First-principles data

formula, system, measured, method, remark, result
W(110) (clean surface), "reaction Mo(CO)6 → Mo(CO)5* + CO* at a full inhibitor layer of ethanethiol (bound by EtSH → C2H5S* + ½ H2; 6.1 per nm²), cell footprint 1.48 nm²", -, r²SCAN+rVV10, "not checked against measurements; the inhibitors move aside, over an unknown barrier", "ΔETS (vs. separated reactants) 2.00 eV; activation barrier from the adsorbed state 2.36 eV; ΔETS = ETS(with inhibitor) − ETS(without inhibitor), best site on each surface 7.60 eV; reaction energy from the separated reactants to the adsorbed products -0.01 eV"
hexagonal NbB2, -, "electron–phonon coupling constant 0.36 (polycrystal, by McMillan's formula, McMillan formula from calorimetric Tc and Debye temperature)", RPBE, not checked against measurements, electron-phonon coupling constant λ 0.742; electron–phonon transport coupling parameter λtr for current along a 0.710; transport EPC constant λtr (c axis) 0.752; ω_log 30.0 meV
clean GaN(10-10) surface, "reaction Ga(CH3)3(g) → Ga(CH3)2* + CH3* (dissociative adsorption; Ga(CH3)2 goes to the N atom and CH3 to the Ga atom) at two bonded surface atoms (bare Ga and bare N), cell cross-section 1.32 nm² parallel to the surface", -, HSE06-D3(BJ)//r²SCAN+rVV10, not checked against measurements, E_ads of the unreacted molecule (negative = bound) -1.79 eV; reaction energy from separated reactants to product -2.71 eV
NF3 adsorbed on amorphous SiO2 with 4.1 OH per nm², "coverage 0.69 per nm², reacted: split into NOF (with O from the surface, unbound) and 2 × F (on Si), 2 F-N bonds opened", -, rev-vdW-DF2//r²SCAN+rVV10, "the same calculation in r2SCAN+rVV10 missed its lab check; one small patch, and a learned potential made the glass; the surface is metastable, as it has a lower form; other products may be lower", "adsorption energy with surface reaction, referenced to the gas-phase molecule (exothermic negative) -4.42 eV"
amorphous In-Ga-Zn oxide (In:Ga:Zn = 1:1:2), "In atom (with a share of the trapped electrons; neighbours O at 2.13, 2.17 and 2.24 Å; nearest metal Zn at 2.61 Å; 1.51 Å from the defect) at an O vacancy (charge 0; the missing O was bonded to 1 In, 1 Ga and 2 Zn; nearest metals In at 1.5 Å, Zn at 2.2 Å, Zn at 2.3 Å, Ga at 2.7 Å and Zn at 3.5 Å)", -, DFT (r2SCAN), "such values missed their lab check, which had only other elements; a learned potential made the glass", ¹¹⁵In nuclear quadrupole coupling constant (C_Q) -398 MHz; EFG tensor asymmetry 0.60
InGaZnO4 (amorphous), "one H2 molecule, at the bottleneck in one glass model, encircled by 2 Ga, 1 In, 1 Zn and 4 O atoms, centred 1.75 Å from the closest atom of the undistorted host, tightest contact 1.88 Å from guest H to host O", -, rev-vdW-DF2 on r²SCAN+rVV10 geometries, "not checked against measurements; a learned potential made the glass; for the intact gas, which may also react with the glass; a lower path may be missing", Ea for permeation (highest transition state on the easiest route through the glass vs. the free gas) 1.82 eV; energy barrier for diffusion along the easiest path through the glass (highest point minus lowest-energy site) 1.51 eV
Zn in place of one Rh atom 4.0 Å below the Rh(110) surface, -, -, rev-vdW-DF2, "this method missed its lab check on pure metals; run without spin, though it may be magnetic", "substitutional formation energy E_form (Zn supplied by solid zinc, Rh removed to solid rhodium) -0.50 eV; segregation energy E_seg with respect to the same type of site at a depth of 5.2 Å (negative if this site is favoured) -0.03 eV"
gas-phase reaction GeHF3 → GeF3 + H, -, -, CCSD(T)//PBE0-D3(BJ), -, bond strength as the dissociation enthalpy at T = 298 K 369.8 kJ/mol